DFT results

r2SCAN+rVV10 run on AlScN2 (P3m1) finished: calculated energy band gap = 0.91 eV
DFT-r2SCAN run on WMoS4 (P-6m2, no. 187), [11-20] axis strained uniaxially by +2% finished: calculated energy band gap = 0.90 eV; vs lab value: unstrained WMoS4 (alloy, P63/mmc): band gap = 1.4 eV (photoluminescence at ambient conditions)